Calculated properties

Compound  Space group  Functional  Result  observed
intermetallic HfCo$_{2}$Ni  P4/mmm  r2SCAN  ε$_{2}$^inter(0.5 eV) 20; ε$_{2}$^inter(0.75 eV) 17; ε$_{2}$^inter(1 eV) 19; ε$_{2}$^inter(1.25 eV) 21; ε$_{2}$^inter(1.5 eV) 19; ε$_{2}$^inter(2 eV) 34  -
strontium rhodium silicide (SrRh$_{4}$Si$_{4}$)  P4$_{2}$/nmc  r2SCAN  average atomic basin volume of strontium from Bader analysis 16.9 Å^3; average atomic basin volume of rhodium from Bader analysis 18.8 Å^3; average atomic basin volume of silicon from Bader analysis 12.7 Å^3  -
C$_{4}$H$_{6}$Cl$_{4}$Cu$_{4}$N$_{4}$  P2$_{1}$/c  r²SCAN+rVV10  hole band mass in a direction inclined at 5° to [001] 3.9 m_e; m* of holes at 5° from the normal to (100) 4.8 m_e; effective hole mass parallel to b 5.1 m_e  -
nickel germanide (NiGe)  P4/nmm  r2SCAN  calculated band gap E$_{g}$ 0.00 eV  -
Na4Pm3PuS8  R-3m  r2SCAN  atomic volume 24.0 Å^3/atom  -
intermetallic Ta$_{6}$ReTc  I4/mmm  r2SCAN  average Bader charge of Ta 0.39 e; average Bader charge of Re -1.40 e; average Bader charge of Tc -0.91 e  -
Cs$_{2}$ReO$_{2}$S$_{2}$  C2/c  r²SCAN+rVV10  electron effective mass 13.00 m_e  -
intermetallic Ca$_{3}$Pd$_{6}$Ga$_{2}$  Im$\bar{3}$m  r2SCAN  number of electrons outside the atoms per formula unit 0.14  -
CeAgCl6  C2/m  r²SCAN+rVV10  electron density-of-states effective mass 7.1 m_e; effective density of states in the conduction band at room temperature 4.7e+20 cm⁻³; E(next same-spin CB) − E(lowest CB) 0.55 eV; m$_{h}$ 3.9 m_e; density-of-states mass m$_{d}$* for holes 4.4 m_e; 300 K effective density of valence-band states N$_{V}$ 2.3e+20 cm⁻³  -
Rb2MnSe2S  P-1  HSE06  calculated E$_{g}$^dir 1.04 eV  -
intermetallic Dy$_{2}$Tl  Pmmn  r2SCAN  atomic volume 27.8 Å^3/atom  Dy2Tl (P63/mmc): volume = 26.98 Å³/atom (diffraction)
Li2PbSnI6  R3  r²SCAN+rVV10  ΔE$_{f}$ -0.90 eV/atom  -
samarium zirconium fluoride (SmZrF$_{7}$)  P2$_{1}$  r2SCAN  shear modulus 29.5 GPa; Young's modulus E 74.5 GPa; lateral contraction ratio ν 0.26; density 4.27 g/cm^3; bulk modulus under hydrostatic loading 49.6 GPa; A^U 3.4  -
intermetallic NbRuPtCu  Pmmm  r2SCAN  calculated band gap E$_{g}$ 0.00 eV  -
chalcopyrite MgSiAs$_{2}$  -  r2SCAN  average atomic basin volume of magnesium from Bader analysis 7.2 Å^3; average atomic basin volume of silicon from Bader analysis 13.4 Å^3; average atomic basin volume of arsenic from Bader analysis 36.5 Å^3  -
intermetallic Au$_{5}$Al  Cmmm  r2SCAN  (ρλ)_max (worst transport axis) 13.0 ×10⁻¹⁶ Ω m²  -
mercury rhodium plutonium oxide (HgRhPuO$_{6}$)  P$\bar{3}$1c  r2SCAN  magnitude of the Pu spin magnetic moment with spin-orbit coupling 1.22 μ_B  -
NbCo2B4  Immm  r2SCAN  unscreened Drude plasma energy 4.25 eV; smallest eigenvalue of the unscreened plasma frequency tensor 3.49 eV; lowest volume plasmon energy E$_{p}$ 23.50 eV; opaque-surface solar absorptance α$_{sol}$ 45 %; daylight transmission at 10 nm thickness 21 %; spectral width of the indefinite-permittivity range 0.00 eV  -
SrCaZnSn  F-43m  r2SCAN  bulk modulus 35 GPa  -
Sr2CeInS5  Cmc21  r²SCAN+rVV10  Ce magnetic moment 0.99 μ_B  -
cesium manganese uranium sulfide (CsMnUS$_{3}$)  Cmcm  r²SCAN+rVV10  atomic volume 27.4 Å^3/atom  -
potassium cobalt oxide (K$_{2}$CoO$_{2}$)  P2$_{1}$/c  r²SCAN+U  second-order elastic constant C$_{46}$ 3.5 GPa  -
VTcSe4  Cm  r²SCAN+rVV10  ε$_{2}$^inter(0.5 eV) 20; ε$_{2}$^inter(0.75 eV) 21; ε$_{2}$^inter(1 eV) 11; ε$_{2}$^inter(1.25 eV) 11; ε$_{2}$^inter(1.5 eV) 9.3; ε$_{2}$^inter(2 eV) 8.2  -
cesium potassium beryllium arsenide (Cs$_{2}$K$_{2}$BeAs$_{2}$)  R$\bar{3}$m  r²SCAN+rVV10  nearest-neighbour bond length d(Be–As) 2.07 angstrom; nearest-neighbour bond length d(K–As) 3.23 angstrom; nearest-neighbour bond length d(Cs–Be) 3.61 angstrom  -